When ZnSnCSe (I212121) is calculated with r²SCAN+D3(BJ) (remark: doubtful: the gap is so narrow that the bands may be inverted), the directionally averaged hole effective mass (harmonic mean) is 0.113 m_0. We ran PBEsol on orthorhombic BaH$_2$ (uniaxially strained by +2.4% along [100]) and found that its cell length a is 6.791 Å, its unit-cell parameter b is 4.085 Å, its lattice parameter c is 7.671 Å, its density is 4.349 g/cc, its ⟨d$_{NN}$⟩ is 2.629 Å and its min. Ba–1NN distance is 2.554 Å. Experimentally, BaH2 (orthorhombic cotunnite-type, Pnma) has a = 6.782, b = 4.16, c = 7.843 Å (298 K, Pnma setting, neutron powder diffraction, on the paper's own axes). Experimentally, unstrained BaH2 (Pnma) has a density of 4.21 g/cm³ (273 K, printed as specific gravity).